Simulation summary

LaCuOS [P4/nmm], at 5 GPa by HSE06 => calculated minimum vertical band gap 2.812 eV [measured: LaCuOS (tetragonal, P4/nmm) at ambient pressure: band gap 3.14 eV (direct)]
InGaZnO4 (indium gallium zinc oxide) [R3m], +2% [0001] uniaxial strain by r2SCAN+D4 => calculated minimum vertical band gap 1.717 eV [measured: unstrained InGaZnO4 (R-3m): band gap 3.5 eV (single crystal)]
rock-salt InN, -1.5% [110] uniaxial strain by HSE06 => calculated minimum vertical band gap 1.961 eV, energy difference ΔE with respect to the unstrained lattice 2.677 meV/atom, σ_uniaxial (tensile > 0) -4.637 GPa [measured: unstrained InN (wurtzite, P63mc): band gap 0.7 eV (298 K, approximate)]
CdZn2SSe2 [Cm], +2% [100] uniaxial strain by rev-vdW-DF2 => calculated minimum vertical band gap 0.734 eV
PbSn2ZnS4 [Cm], -3% biaxial strain in the (100) plane by r²SCAN => calculated minimum vertical band gap 1.469 eV
BaLaCuSe3 (barium lanthanum copper selenide) [Cmcm], lattice fixed to that of BaYCuSe3 by HSE06 => calculated minimum vertical band gap 2.137 eV
TaNbCo2Si2 (tantalum niobium cobalt silicide) [P-4m2], -1.5% (001) biaxial strain by HSE06 (remark: doubtful: the step to a band edge, which was taken from another method's bands, may not hold here) => calculated minimum vertical band gap 1.999 eV
TiSiC2 [P-4m2], [110] axis strained by -1.5%, remaining dimensions unchanged by HSE06 => calculated minimum vertical band gap 1.596 eV
HfSiS4 [I41/amd] by HSE06 => calculated minimum vertical band gap 2.920 eV, direction-averaged hole mass mh (harmonic mean) 0.913 m₀
TeO2 [Fdd2] by r2SCANh => calculated minimum vertical band gap 5.173 eV [measured: TeO2 (alpha-TeO2 (paratellurite), P41212): smallest direct gap 3.79 eV (powder, diffuse reflectance spectroscopy)]
InAl3Sb2P2 [P3m1], [1-100] axis strained by +1.5%, remaining dimensions unchanged by MGGAC => calculated minimum vertical band gap 1.135 eV
CdZnSSe [Pmm2], +2.4% (001) biaxial strain, out-of-plane dimension fixed by HSE06 => calculated minimum vertical band gap 1.899 eV [measured: Cd0.5Zn0.5S0.5Se0.5 (wurtzite, P63mc): band gap 2.43 eV (film, 300 K, optical transmission)]
LiGaSiSe4 [I-4] by PBEsol+U => calculated minimum vertical band gap 2.646 eV
Pb6S5Se [P-3m1] by HSE06 => calculated minimum vertical band gap 0.838 eV
MgCuP [P63mc] by SCAN0 => calculated minimum vertical band gap 2.093 eV
GeBiTe2Se [C2] by DD-r2SCANH => calculated minimum vertical band gap 0.831 eV
27R-SiC [R3m], +2% [0001] uniaxial strain by GFN1-xTB (tight binding) => calculated minimum vertical band gap 3.027 eV [measured: unstrained SiC (cubic, F-43m): smallest direct gap 6.0 eV (300 K)]
HfSnS4 (hafnium tin sulfide) [I-4] by rSCAN => calculated minimum vertical band gap 2.043 eV
BeCdGe2As4 [I-4], +1% [001] uniaxial strain by rMGGAC => calculated minimum vertical band gap 1.404 eV
GaAl4Sb5 [I-4] by MN15-L => calculated minimum vertical band gap 1.858 eV [measured: Al0.8Ga0.2Sb (alloy, F-43m): band gap 1.49 eV (300 K, cast ingot, p-type 8.6e17 to 2.8e18 cm-3, optical)]
orthorhombic BaSi2 [Pnma] by GW (G0W0 from r2SCAN) => calculated minimum vertical band gap 1.545 eV [measured: BaSi2 (Pnma): smallest direct gap 1.39 eV (film, 500 nm, 295 K, direct absorption edge from photocurrent spectrum)]
CsScS2 (cesium scandium sulfide) [R-3m] by LDA => calculated minimum vertical band gap 2.170 eV
ordered In0.6Al0.4P [I-4m2] by PBEsol => calculated minimum vertical band gap 1.208 eV [measured: In0.6Al0.4P (alloy, P63mc): band gap 2.23 eV (nanostructure, 300 K, photoluminescence)]
RbK2H2F [I4/mmm], +0.75% (001) biaxial strain by PBEsol => calculated minimum vertical band gap 3.694 eV